| crystal | space group | case | lab value | theory | remark | result |
|---|---|---|---|---|---|---|
| TaW<sub>3</sub>N<sub>4</sub> | Pmm2 | neutral interstitial H (H<sub>i</sub>), pure-element reservoirs, 32-atom supercell | - | r²SCAN+D3(BJ)-ATM+SOC | doubtful: it includes the strain energy of another functional's geometry | formation energy E<sub>f</sub> 1.58 eV |
| phi-AgIn<sub>2</sub> | - | - | - | AM05 | - | electronic DOS in a window of about ±0.4 eV centered on the Fermi energy 0.397 states/eV per atom |
| FePd2Cu | - | (100) film, about 8 Å thick ({110} on the underlying tetragonal axes), with Ni for the outermost Cu | - | HSE06 hybrid DFT | - | work function Φ 4.57 eV |
| BaSr<sub>2</sub>Sc<sub>2</sub>O<sub>6</sub> | I4/mmm | - | - | r2SCAN meta-GGA | - | lattice parameter a 4.098 Å; unit cell dimension c 20.68 Å |
| GaAl<sub>2</sub>As<sub>2</sub>Sb | Imm2 | (010) face, d<sub>slab</sub> = 18.5 Å | - | DFT (PBEsol) | - | surface energy 0.83 J/m² |
| Mg<sub>4</sub>Ag<sub>2</sub>Cu | R-3m | - | - | AM05 | - | electronic DOS in a window of about ±0.4 eV centered on the Fermi energy 0.334 states/eV per atom |
| In<sub>2</sub>Ga<sub>5</sub>As<sub>6</sub>Sb | Imm2 | neutral As vacancy (VAs) (site 6 of 6), 28-site supercell | - | r²SCAN+rVV10 | doubtful | M<sub>tot</sub> per cell 0.406 μB; largest on-site spin moment 0.044 μB |
| fluorite-type CoSi2 | Fm-3m | Ge substituting for Co, 1 in 8 | - | MACE-MPA-0 (machine-learned potential) | - | substitution energy E<sub>sub</sub> 3.55 eV |
| TiWN<sub>2</sub> | P3m1 | - | - | HSE06 hybrid DFT | doubtful: it includes the strain energy of another functional's geometry | ΔH<sub>f</sub> -0.67 eV/atom |
| D03 Fe<sub>3</sub>Ge | - | - | Fe3Ge (Pm-3m): ordered moment = 2.2 μB (for Fe, magnetization and Mossbauer spectroscopy) | DFT-LDA | - | electronic DOS in a window of about ±0.4 eV centered on the Fermi energy 1.062 states/eV per atom; spin polarization P close to the Fermi level 13.68 %; largest on-site spin moment 2.384 μB |
| WNi14Ga | P4/mmm | neutral Ni vacancy (site 3 of 5), 32-atom cell, from the pure elements | - | DFT (PBEsol) | - | formation energy E<sub>f</sub> 1.97 eV |
| Mn<sub>2</sub>SiGe | P2<sub>1</sub> | - | - | HSE06 hybrid DFT | doubtful: it includes the strain energy of another functional's geometry | mixing energy relative to MnSi and MnGe in the P213 structure 50.39 meV atom⁻¹ |
| FePd6Zn5 | C2/m | (100) surface, 13.0 Å film | - | PET-OMat-S (machine-learned potential) | - | surface energy 1.07 J/m² |
| AgZnAsO4 | I-4 | (100) surface, 7.5 Å film | - | DFT-LDA | doubtful: it includes the strain energy of another functional's geometry | surface energy 0.79 J/m² |
| Zr<sub>3</sub>Ti<sub>3</sub>CoSeS | P-6 | - | - | r2SCAN meta-GGA | - | cell volume per atom 16.7 Å^3/atom |
| Tl<sub>2</sub>SeBr<sub>6</sub> | I4/m | neutral antisite Se on the Br sublattice (SeBr) (site 1 of 2), 36-site supercell | - | r²SCAN+rVV10 | - | M<sub>tot</sub> per cell 1 μB; largest on-site spin moment 0.442 μB |
| Ge2Si5 | Cm | neutral Ge vacancy (site 2 of 4), 42-atom cell, Si-rich | - | vdW-DF-cx | doubtful: it includes the strain energy of another functional's geometry | formation energy E<sub>f</sub> 2.56 eV |
| EuCa<sub>2</sub>Sn<sub>4</sub> | Immm | - | - | DFT (PBEsol) | - | lattice parameter a 4.381 Å; unit-cell edge length b 4.635 Å; unit cell dimension c 20.39 Å; D<sub>calc</sub> 5.672 g/cm³; average nearest-neighbor distance 3.041 Å; mean nearest-neighbour (NN) distance of tin for a coordination number of 3 2.915 Å |
| Mg<sub>3</sub>Pt<sub>12</sub>Ag | P4/mmm | neutral Pt vacancy (VPt) (site 3 of 5), 32-site supercell | - | r2SCAN meta-GGA | - | electronic DOS in a window of about ±0.4 eV centered on the Fermi energy 0.729 states/eV per atom |
| LaSe<sub>2</sub> | P2<sub>1</sub>/c | Bi incorporated on the Se sublattice (BiSe) (next to 1 Se), 1 of 16 replaced | - | r²SCAN+D4 | doubtful | substitution energy E<sub>sub</sub> 1.24 eV |
| Hf<sub>2</sub>TiS<sub>5</sub>Se | Cm | - | - | DFT-LDA | - | calculated minimum vertical band gap 0.351 eV |
| Ti<sub>5</sub>Fe<sub>4</sub>Rh | P4/mmm | - | - | r2SCAN meta-GGA | doubtful | compression modulus 62 GPa |
| LiMnO2 | Fddd | neutral O interstitial, 32-atom cell, from the pure elements | - | r²SCAN+rVV10 | - | formation energy E<sub>f</sub> 2.09 eV |
| LiScI<sub>4</sub> | C2/m | - | - | HSE06+D3(BJ) | - | calculated max. energy gap near E<sub>F</sub> 2.544 eV; calculated E<sub>gap</sub> (HOMO-LUMO) 2.544 eV |